DFT results

When tetragonal Pd4Ti [I4/m] (in the CrPd4 lattice) is calculated with DFT-HSE06, the density of states within about 0.2 eV of the Fermi level is 0.725 states/eV per atom. We ran rVV10 on hexagonal ordered GaTe0.5Se0.5 [P-6m2] (+2.4% strain along the [11-20] axis, no transverse cell relaxation) and found that its energy relative to the unstrained cell is 3.604 meV/atom and its uniaxial stress, positive in tension is 1.642 GPa. When rhombohedral In6AuAg2Ni3 [R-3] is calculated with BEEF-vdW, the volume is 21.3 Å³/atom. When orthorhombic CuLiTi4 [Cmmm] is calculated with DFT-HSE06, the lowest optical phonon at the zone centre (negative if imaginary) is 130.9 cm⁻¹. When rhombohedral NiCoHfSi3 [R3m] is calculated with DFT (LDA) (remark: doubtful: it includes the strain energy of another functional's geometry), the formation energy is -0.59 eV/atom. We ran PBEsol+D3(BJ) on F [Cmce] (at 1 GPa) and found that its lowest optical phonon at the zone centre (negative if imaginary) is 59.89 cm⁻¹. When trigonal ScYNa2S4 [P-3m1] is calculated with HSE03, the calculated smallest direct gap is 3.276 eV. When rhombohedral IrNaSe2 [R3m] is calculated with PBEsol0, the calculated smallest direct gap is 2.335 eV. When orthorhombic Cu2NaPSe2S2 [Fmm2] is calculated with DFT-PBEsol, the bulk modulus is 59 GPa. When orthorhombic ordered In0.25Ga0.5Al0.25As [Pmm2] (biaxially strained by +0.8% in the (001) plane) is calculated with DFT-PBEsol, the volume is 24.2 Å³/atom. When orthorhombic Zn4InMg3Ca2 [C222] is calculated with r2SCAN+rVV10, the density of states within about 0.4 eV of the Fermi level is 0.484 states/eV per atom. We ran DFT (LDA) on VZn7 [Fm-3m] and found that its volume is 12.9 Å³/atom. When hexagonal Al2Y [P6/mmm] is calculated with DFT-r2SCAN (remark: without LO-TO splitting), the highest zone-center phonon is 362 cm-1. We ran BEEF-vdW on orthorhombic GaZn3Ba2 [Pmm2] and found that its volume is 29.7 Å³/atom. We ran SevenNet-0 (machine-learned potential) on Lu2NbBiO8 [C2] and found that its volume is 12.6 Å³/atom. We ran DFT-PBEsol on trigonal Sr3As2 [P-3m1] (in the Ca3As2 lattice) (remark: doubtful) and found that its mean electronic relative permittivity is 9.192 and its long-wavelength refractive index (mean over directions) is 3.032. When galena (PbS) (biaxially strained by -2% in the (111) plane) is calculated with WC, the energy relative to the unstrained cell is 5.600 meV/atom and the mean in-plane stress, positive in tension is -1.666 GPa. We ran DFT-PBEsol on monoclinic B4N3P [Cm] and found that its formation energy is -0.71 eV/atom. When trigonal Rb2CsAt3 [P-3m1] is calculated with DFT-HSE06, the calculated band gap is 3.91 eV. We ran SCC-DFTB (tight binding) on monoclinic Si [C2/m] (biaxially strained by +4.5% in the (001) plane) and found that its volume is 22.5 Å³/atom. Experiment gives unstrained Si (Fd-3m) a volume of 20.02 Å³/atom (298 K, diffraction). We ran HSE06+D3(BJ) on orthorhombic Ga2Se3 [Cmc2_1] and found that its calculated band gap is 1.55 eV. In the lab, Ga2Se3 (phase not stated) shows a band gap of 1.9 eV. When orthorhombic ZnV2Nb3 [Cmmm] is calculated with HSE03 (remark: doubtful: it relaxed to a cell whose proportions differ from the given one's by over 8%), the volume is 15.9 Å³/atom. We ran rVV10 on trigonal MoZrSe3Te [P3m1] (biaxially strained by -1% in the (0001) plane) and found that its volume is 24.3 Å³/atom. We ran PET-OMat-S (machine-learned potential) on tetragonal Ru2YP2 [I4/mmm] (remark: without LO-TO splitting) and found that its highest zone-center phonon is 410 cm-1. When orthorhombic GaAlMgO4 [Cmc2_1] is calculated with MACE-MPA-0+D3(BJ) (machine-learned potential), the volume is 9.0 Å³/atom. We ran PET-OMAD-S (machine-learned potential) on tetragonal SnAu [I4/mmm] and found that its volume is 22.7 Å³/atom. In experiments on SnAu (P63/mmc), the volume is 22.35 Å³/atom (diffraction). We ran DFT-r2SCAN on YRu2Ga2B [P4/mmm] and found that its resistivity at 300 K is 25.8 μΩ cm. When tetragonal ScGaSrS4 [P4/nbm] (in the SrGaAlS4 lattice) is calculated with r2SCAN0, the calculated band gap is 5.07 eV. We ran rSCAN on tetragonal Zr2P2S [I4/mmm] and found that its formation energy is -1.12 eV/atom. When tetragonal B2CS [I-42d] is calculated with DFT-PBEsol, the volume is 8.7 Å³/atom. We ran MACE-MPA-0 (machine-learned potential) on rhombohedral GeSi8C [R3m] (P = 16 GPa) and found that its volume is 16.4 Å³/atom. We ran AM05 on AgV2Ga4 [I4/mmm] and found that its formation energy is -0.09 eV/atom.